DFT results

DFT (PBEsol) run on CdCN2 in R-3m finished: cell parameter a = 3.527 Å, unit-cell parameter c = 14.50 Å [lab value: a = 3.532, c = 14.555 Å (diffraction)]
r2SCAN meta-GGA run on HfZr4N5 in I4/mmm, Nb substituting for Zr (site 2 of 2), 12.5% Nb finished: cell parameter a = 3.216 Å, unit-cell parameter c = 22.86 Å, average distance from the impurity site to the 6 nearest atoms = 2.283 Å, relative change in volume per atom = -1.117 %
HSE06 hybrid DFT run on KTaO3 in C2/c finished: cell parameter a = 11.65 Å, lattice parameter b = 10.66 Å, unit-cell parameter c = 5.259 Å, mass density = 5.447 g/cm³, mean nearest-neighbor separation = 2.029 Å, conventional unit cell angle β = 90.56 ° [lab value: KTaO3 (cubic, Pm-3m): density = 7.015 g/cm³ (single crystal)]
HSE06 hybrid DFT run on low cristobalite (SiO2), substitutional Nb on the Si site, 25% Nb finished: cell parameter a = 5.266 Å, unit-cell parameter c = 7.992 Å, average distance from the impurity site to the 4 nearest atoms = 1.896 Å, relative change in volume per atom = 20.95 %
r2SCAN meta-GGA run on SrNiAl2 in Cmcm, substitutional Si on the Al site, 1 in 16 finished: cell parameter a = 4.087 Å, lattice parameter b = 11.38 Å, unit-cell parameter c = 7.115 Å, average distance from the impurity site to the 6 nearest atoms = 2.518 Å, relative change in volume per atom = -0.903 %
r2SCAN meta-GGA run on Ca2AgBiSe4 in P2/m finished: cell parameter a = 7.187 Å, lattice parameter b = 4.204 Å, unit-cell parameter c = 7.266 Å
HSE06 hybrid DFT run on MgTe in P42/mnm finished: cell parameter a = 7.798 Å, unit-cell parameter c = 4.627 Å, mass density = 3.587 g/cm³, mean nearest-neighbor separation = 2.780 Å, average distance between Te and its 4 nearest neighbours = 2.797 Å [lab value: MgTe (wurtzite, P63mc): density = 3.85 g/cm³]
DFT (PBEsol) run on Hf3NbMn8 in P3m1, substitutional vanadium on the Hf site (next to 1 Hf, 12 Mn and 3 Nb), 1 in 9 finished: cell parameter a = 4.791 Å, unit-cell parameter c = 7.927 Å, average distance from the impurity site to the 16 nearest atoms = 2.802 Å, relative change in volume per atom = -1.469 %
HSE06 hybrid DFT run on Li2CrO4 in R-3 finished: cell parameter a = 13.99 Å, unit-cell parameter c = 9.334 Å [lab value: a = 14.005, c = 9.405 Å (phenacite structure, X-ray diffraction)]
r2SCAN meta-GGA run on Ca2Pt4Al3Si in P-4m2 finished: cell parameter a = 4.171 Å, unit-cell parameter c = 10.45 Å
r2SCAN meta-GGA run on Ti2WRu in P4/mmm, substitutional Pd on the Ru site, 25% Pd finished: cell parameter a = 3.109 Å, unit-cell parameter c = 6.312 Å, average distance from the impurity site to the 8 nearest atoms = 2.719 Å, relative change in volume per atom = 0.809 %
r2SCAN meta-GGA run on Ge5Si2C in Pm, substitutional As on the Ge site (site 3 of 5), 1 in 20 finished: cell parameter a = 6.533 Å, lattice parameter b = 3.848 Å, unit-cell parameter c = 6.558 Å, average distance from the impurity site to the 4 nearest atoms = 2.530 Å, relative change in volume per atom = 1.079 %
r2SCAN meta-GGA run on BaGa4 in I4/mmm, Pb substituting for Ga (4-fold site), 1 in 20 finished: cell parameter a = 4.622 Å, unit-cell parameter c = 10.77 Å, average distance from the impurity site to the 4 nearest atoms = 2.855 Å, relative change in volume per atom = 2.757 %
DFT (PBEsol) run on NbGe2 in P3212 finished: cell parameter a = 4.942 Å, unit-cell parameter c = 6.756 Å
r2SCAN meta-GGA run on HfCu2 in I4/mmm, substitutional Nb on the Hf site, 1 in 9 finished: cell parameter a = 3.238 Å, unit-cell parameter c = 8.396 Å, average distance from the impurity site to the 10 nearest atoms = 2.733 Å, relative change in volume per atom = -0.760 %
r2SCAN meta-GGA run on Hf6ZrTi2 in P6/mmm finished: cell parameter a = 4.904 Å, unit-cell parameter c = 9.173 Å, mass density = 10.93 g/cm³, mean nearest-neighbor separation = 2.893 Å, minimum nearest-neighbour distance = 2.831 Å
r2SCAN+D3(BJ) run on CdSb2Se4 in C2/m finished: cell parameter a = 13.50 Å, lattice parameter b = 4.023 Å
r2SCAN meta-GGA run on Pd3NiSb8 in R-3 finished: cell parameter a = 9.129 Å, unit-cell parameter c = 11.22 Å
r2SCAN meta-GGA run on Ba4SrTe5 in Fmmm finished: cell parameter a = 7.002 Å, lattice parameter b = 7.007 Å, unit-cell parameter c = 34.95 Å
r2SCAN meta-GGA run on gamma′-Pt3Al, substitutional Bi on the Al site, 1 in 8 finished: cell parameter a = 3.920 Å, average distance from the impurity site to the 12 nearest atoms = 2.863 Å, relative change in volume per atom = 2.367 %
r2SCAN meta-GGA run on MgLa2Cu4Si3 in C222, substitutional Al on the Si site (5-fold site), 1 in 9 finished: cell parameter a = 5.938 Å, lattice parameter b = 5.949 Å, unit-cell parameter c = 10.16 Å, average distance from the impurity site to the 5 nearest atoms = 2.518 Å, relative change in volume per atom = 0.728 %
r2SCAN meta-GGA run on PtAgF6 in R-3, substitutional S on the F site, 1 in 24 finished: cell parameter a = 5.082 Å, unit-cell parameter c = 14.80 Å, average nearest-neighbor distance at the doped site = 2.153 Å, relative change in volume per atom = 1.471 %
r2SCAN meta-GGA run on FrMnSb in P4/nmm, substitutional P on the Sb site, 1 in 8 finished: cell parameter a = 4.710 Å, unit-cell parameter c = 9.497 Å, average distance from the impurity site to the 4 nearest atoms = 2.526 Å, relative change in volume per atom = -2.182 %
DFT (PBEsol) run on Mn23C6 in Fm-3m, substitutional Au on the Mn site (3-fold site), 1 in 23 (remark: doubtful) finished: cell parameter a = 10.35 Å, average distance from the impurity site to the 3 nearest atoms = 2.297 Å, relative change in volume per atom = 3.007 %